{"compound": "beta-SnS", "space_group": "Cmcm", "method": "GGA-PBE", "crystal density [g cm⁻³]": 4.99, "E_hull (compound itself excluded from the hull) [meV per atom]": 17, "cohesive energy [eV atom⁻¹]": 3.55, "experimental value": "SnS (Pnma): cohesive energy = 682 kJ/mol (heats of formation); SnS (herzenbergite, GeS type, Pnma): density = 5.197 g/cm³ (298 K, X-ray diffraction)"}
{"compound": "LiBF4", "space_group": "Cmcm", "method": "GGA-PBE", "volume [Å^3/atom]": 11.1, "experimental value": "LiBF4 (P3121): volume = 12.67 Å³/atom (200 K, diffraction)"}
{"compound": "BiThOF5", "space_group": "P21/m", "method": "r²SCAN", "ε_elec from r2SCAN": 2.94}
{"compound": "Cl6 Fe1 Hf1", "space_group": "No. 148", "method": "r2SCAN+rVV10", "volume [Å^3/atom]": 22.8, "experimental value": "Cl6 Fe1 Hf1 (P-31c): volume = 25.10 Å³/atom (diffraction)"}
{"compound": "F6 K1 Ta1", "space_group": "No. 67", "method": "r²SCAN", "formation energy from the elements [eV atom⁻¹]": -3.51}
{"compound": "Li4Zn2Fe3S7", "space_group": "C2", "method": "r²SCAN", "calculated minimum direct energy gap [eV]": 0.51}
{"compound": "B4 C7 Gd7 Ni2", "space_group": "No. 139", "method": "r²SCAN", "total magnetic moment per atom [μB per atom]": 2.48}
{"compound": "Cs2 H6 Na1 Y1", "space_group": "No. 225", "method": "GGA-PBE", "formation energy from the elements [eV atom⁻¹]": -0.27}
{"compound": "cubic Rb₃Bi", "method": "r2SCAN+rVV10", "total magnetic moment per atom [μB per atom]": 0.00}
{"compound": "C3 Fe1 Lu4", "space_group": "No. 221", "method": "r²SCAN", "maximum on-site magnetic moment [μ_B]": 2.13, "spontaneous magnetization [T]": 0.26, "abs((N_↑ − N_↓)/(N_↑ + N_↓)) at E_F [%]": 37, "energetic preference for ferromagnetism over the lowest-lying alternative ordering [meV per magnetic atom]": 167}
{"compound": "Pd1 Sn1 Th1", "space_group": "No. 216", "method": "r2SCAN+rVV10", "G-modulus [GPa]": 46, "Young's modulus of elasticity [GPa]": 121}
{"compound": "rock-salt RbBr", "space_group": "Fm-3m", "system": "start: r²SCAN", "method": "G0W0 from r2SCAN", "minimum direct gap from r²SCAN-based G₀W₀ [eV]": 7.41, "difference between the direct and fundamental band gaps (G0W0 from r2SCAN) [eV]": 0.00, "experimental value": "band gap = 7.7 eV (single crystal)"}